First-principles data

evGW@r2SCAN run on α-SnSe [Pnma], -0.8% uniaxial strain along [100] finished: computed minimum vertical band gap = 1.347 eV [measured: unstrained SnSe (orthorhombic (GeS-type, Pnma)): smallest direct gap 1.07 eV (single crystal, 20 K, photoreflectance)]
GW (G0W0@r2SCAN) run on AlGa2InSb4 [P-42m], -1% biaxial strain in the (001) plane finished: computed minimum vertical band gap = 0.924 eV
GW (G0W0@r2SCAN) run on C3N6Y2 [C2/m] finished: computed minimum vertical band gap = 4.370 eV
HSE06@PBE run on B3N2P [I-4m2], +4.5% uniaxial strain along [100] finished: computed minimum vertical band gap = 2.217 eV
GLLB-SC run on Tl2SiSe3 [P-1], -2.4% biaxial strain in the (001) plane finished: computed minimum vertical band gap = 3.099 eV
optPBE-vdW run on LiMgRbTe2 [I-4m2] finished: computed minimum vertical band gap = 2.412 eV
PBEsol+D3(BJ) run on MgTe2Zn [P-4m2], +1.2% uniaxial strain along [001] finished: computed minimum vertical band gap = 1.660 eV
Hartree-Fock run on AsBa [P-6m2] finished: computed minimum vertical band gap = 6.554 eV
HSE run on CdPb6STe6 [R3m], +1.5% biaxial strain in the (0001) plane finished: computed minimum vertical band gap = 1.004 eV, E(ε) − E(0) = 3.000 meV/atom, average in-plane stress (σxx + σyy)/2 (tensile > 0) = 0.974 GPa
HSE run on Cd5PbSe4Te2 [P3m1] finished: computed minimum vertical band gap = 1.218 eV
HSE12s run on GeSiSn [Imm2] finished: computed minimum vertical band gap = 0.566 eV
HSE run on Mg5S3SeTe [Imm2], at 2 GPa finished: computed minimum vertical band gap = 2.939 eV